First-principles data

With r²SCAN+U, we obtain for Mg2HgNi3O6 (space group R-3m) a bulk modulus of 169 GPa.
With r²SCAN+U+rVV10, we obtain for Pb9Ti5O28 (space group Cmmm) a density of 8.02 g/cm³, an energy above competing phases of 36 meV/atom and a states at Fermi level of 0.03 per eV per atom.
With r²SCAN, we obtain for Bi2RuO6 (space group C2/c) a largest atomic moment of 1.38 μB, a magnetisation of 0.00 T and a lead of parallel spins over the best other order of -146 meV per magnetic atom.
Calculations on LaInSe3 (space group Cmcm) with r²SCAN+rVV10 yield a calculated band gap of 0.8 eV.
With r²SCAN, we obtain for FeGe2 (space group Cmce) a volume of 15 Å³/atom.
With r²SCAN+rVV10, we obtain for MnZr3N5 (space group P2/m) a calculated band gap of 1.3 eV.
With r²SCAN+rVV10, we obtain for IrTaO5 (space group Cmmm) a density of 9.20 g/cm³, an energy above competing phases of 92 meV/atom, a cohesive energy of 6.21 eV/atom and a states at Fermi level of 0.21 per eV per atom.
With r²SCAN, we obtain for white tin (Sn) a volume of 28 Å³/atom. As measured, Sn (I41/amd) has a volume of 27.05 Å³/atom (diffraction).
With r²SCAN, we obtain for TiCrAs (space group P-62m) a largest atomic moment of 2.55 μB, a magnetisation of 0.55 T, a size of the spin polarisation at Fermi level of 51 % and a lead of parallel spins over the best other order of 90 meV per magnetic atom.
Calculations on In7Pa3O18 (space group P-1) with r²SCAN yield a bulk modulus of 158 GPa.
Calculations on Cu2CdSiS4 (space group I-42m) with derived from AFQMC on cohesion (with the RPA's size correction) yield a correlation contribution to the cohesive energy of 1.73 eV per atom.
Calculations on HgAuTe2 (space group C2/m) with r²SCAN+rVV10 yield a density of 9.94 g/cm³, an energy above competing phases of 45 meV/atom, a cohesive energy of 2.47 eV/atom and a states at Fermi level of 0.37 per eV per atom.
Calculations on InSn3Sb (100) (space group Imma) with r²SCAN+rVV10 yield a work function of 4.3 eV.
With r²SCAN, we obtain for MnAlB (space group Cmcm) a density of 4.89 g/cm³, an energy above competing phases of 32 meV/atom, a cohesive energy of 4.64 eV/atom and a states at Fermi level of 0.26 per eV per atom.
Calculations on Al3VO7 (space group C2) with r²SCAN yield an electronic permittivity by r2SCAN of 3.65.
Calculations on InSb (space group Pnnm) with r²SCAN+rVV10 yield a formation energy of -0.1 eV/atom. When InSb (F-43m) is measured, the formation enthalpy is -31.13 kJ/mol (298 K).
With r²SCAN, we obtain for Y3Mg2NbN6 (space group C2/m) a density of 5.42 g/cm³, an energy above competing phases of 107 meV/atom and a cohesive energy of 5.74 eV/atom.
With r²SCAN, we obtain for CaMo2Al20 (space group Fd-3m) a bulk modulus of 100 GPa.
With r²SCAN, we obtain for Li4CaSeI4 (space group P3m1) a bulk modulus of 20 GPa.
Calculations on CsFeSiO4 (space group Pna21) with r²SCAN yield a volume of 17 Å³/atom.
With G0W0 with spin-orbit coupling, we obtain for Tl4SnS3 (space group P21/c) a calculated band gap of 1.2 eV.
With r²SCAN, we obtain for InCrF6 (2-1-16) (space group R-3) a surface energy of 0.9 J/m2.
Calculations on NdTb2O5 (space group R-3m) with r²SCAN (remark: 4f levels left out) yield a calculated band gap of 0.0 eV.
Calculations on Fe9Co4 (space group I4/m) (double counting: fixed, bands: r2scan, kelvin: 600) with r²SCAN+DMFT at 600 K with a fixed double counting, paramagnetic yield a paramagnet's gap by DMFT of 0.0 eV, a paramagnet's largest lasting local moment along one axis by DMFT of 2.29 μB and a largest instantaneous local moment along one axis by DMFT of 2.60 μB.